Simulation summary

Within DFT-PBE, Lu2TaNbO8 (P2) ((010) in-plane biaxial strain of +2.4%) is found to have a V/N of 12 Å3/atom.
α-GaN was studied in GFN1-xTB (tight binding), where its bulk elastic modulus equals 96 GPa. Measurements on it find a bulk modulus of 195 GPa (wurtzite).
Li3AlGa2S3Se3 (Cm) was studied in r2SCAN+D3(BJ), where its mean Li-site bond distance (CN = 4) equals 2.628 Å.
Cs4RhPtF12 (P-3m1) was studied in SevenNet-l3i5 (machine-learned potential) (remark: without LO-TO splitting), where its top zone-centre optical mode equals 550 1/cm.
Hf3ZrSe5Te3 (Pm) was studied in PET-MAD-S 1.6+D3(BJ) (machine-learned potential), where its ΔEf equals -1.4 eV per atom.
Lu2CoAl8 (P4/mmm) (+0.75% shear strain between [100] and [001]) was studied in PET-OMAD-S (machine-learned potential), where its energy relative to the unstrained structure equals 0.197 meV atom⁻¹ and its shear stress component equals 0.481 GPa.
Within DFT-PBE, Hf2Ti3CN4 (R3m) ((0001) in-plane biaxial strain of -3%) is found to have a lattice strain Δd/d0 of the (0001) planes of 2.203 %.
Within vdW-DF-cx, Ni3Al4 (C2/m) (+2.25% shear, axes [001] and [010]) is found to have an average DOS within approximately ±0.2 eV of the Fermi level of 0.493 states/eV per atom.
Sr2TiIrO6 (P4/mmm) was studied in DFT-PBEsol (remark: without LO-TO splitting), where its top zone-centre optical mode equals 798 1/cm.
Within DFT-PBEsol, PdNiIn3 (P3m1) (-0.75% axial strain in the [0001] direction) is found to have a V/N of 18 Å3/atom.
ZrSi5N8 (Pm) (-2.4% biaxial strain in the (100) plane) was studied in DFT-PBE, where its energy relative to the unstrained structure equals 14.52 meV atom⁻¹ and its ⟨σ∥⟩ (tension positive) equals -8.431 GPa.
Within r2SCAN+rVV10, CdI2-type TiTe2 is found to have a V/N of 27 Å3/atom. When it is measured, the volume is 26.76 Å³/atom (diffraction).